Simulation summary

With r2SCAN+SOC, we obtain for ZnTl2SnP4 (space group I-42m) a computed direct band gap of 0.184 eV.

With PBEsol, we obtain for Ba4P2ClBr (space group P2/m) a computed direct band gap of 1.051 eV.

Calculations on Ba4SSe3 (space group R-3m) with B3PW91 yield a computed direct band gap of 3.532 eV.

Calculations on kesterite Cu2ZnSnS4 (+1.2% biaxial strain in the (001) plane) with revPBE0 yield a computed direct band gap of 1.963 eV.

With PBEsol, we obtain for Mg2Cd4ZnS7 (space group R3m) (on the lattice of Mg2Cd4ZnSe7) a computed direct band gap of 1.087 eV.

Calculations on Li3TaSe4 (space group P-43m) (on the lattice of Li3TaS4) with DD-RSH-CAM yield a computed direct band gap of 4.864 eV.

Calculations on CsScSe2 (space group R-3m) (on the lattice of CsScS2) with GW (G₀W₀@r2SCAN) yield a computed direct band gap of 3.414 eV.

Calculations on TeS2 (space group C2) (+1.2% biaxial strain in the (100) plane) with GW (G₀W₀@r2SCAN) yield a computed direct band gap of 2.124 eV.

Calculations on Ba3CaTe4 (space group Cmmm) (-2% biaxial strain in the (001) plane) with optB88-vdW yield a computed direct band gap of 1.830 eV.

Calculations on GeC (space group R-3m) with mBJ yield a computed direct band gap of 2.588 eV.

With HSE06, we obtain for Si3Ge2Sn (space group P3m1) (-0.8% uniaxial strain along [0001]) a computed direct band gap of 0.580 eV, an E_strain of 0.732 meV atom⁻¹ and an axial stress under uniaxial loading (tensile positive) of -1.301 GPa.

With HSE12, we obtain for Mg2CdO3 (space group P-3m1) (at 6 GPa) a computed direct band gap of 4.538 eV.

With HSE06, we obtain for alpha-PbO (+1.5% uniaxial strain along [001]) a computed direct band gap of 3.217 eV. Measurements on unstrained PbO (P4/nmm) find a smallest direct gap of 2.84 eV (300 K, optical absorption).

With PBEsol, we obtain for LuInGa2N4 (space group I-4) a computed direct band gap of 1.626 eV.

With DD-r2SCANH, we obtain for Mg3HgO4 (space group C2/m) a computed direct band gap of 3.629 eV.

With HSE06+D3(BJ), we obtain for Cu2TiCl6 (space group R3) (on the lattice of Cu2SnCl6) a computed direct band gap of 2.159 eV.